First-principles data

crystal  symmetry  system  functional  volume per atom [Å³ per atom]  measured
AgMg2OH3  P4/mmm, tetragonal  -  PBEsol  11.2  -
YMnNbO6  P312, trigonal  -  PBE+U  12.5  -
Ba3Zr2S4Te3  I4mm  at 2 GPa  PET-OMAD-S (machine-learned potential)  29.4  -
HfWN2  P-3m1, trigonal  -  rev-vdW-DF2  10.8  -
rutile GeO2  P42/mnm  -2% biaxial strain in the (001) plane  revTPSS  9.1  unstrained GeO2 (P42/mnm): volume 9.21 Å³/atom (diffraction)
ordered MgSn0.5Ge0.5N2  Pc, monoclinic  uniaxial strain ∥ [001]: -1%  PET-MAD-S 1.6 (machine-learned potential)  12.8  -
W3Mo2  Fmmm  -  PBE  16.0  -
La2MoN2O2  P-6m2, hexagonal  -  PBEsol  14.8  -
low-temperature monoclinic BaBiO3  P2_1/c, monoclinic  -  MACE-MPA-0 (machine-learned potential)  17.2  volume 16.36 Å³/atom (diffraction)
InNO4  P3_221, trigonal  -  PBE  10.4  -
ordered In0.5Ga0.5AlS3  P-3m1, trigonal  -  PBEsol  19.6  -
Cs2MoNaF6  Fm-3m, cubic  -  PBE  18.2  -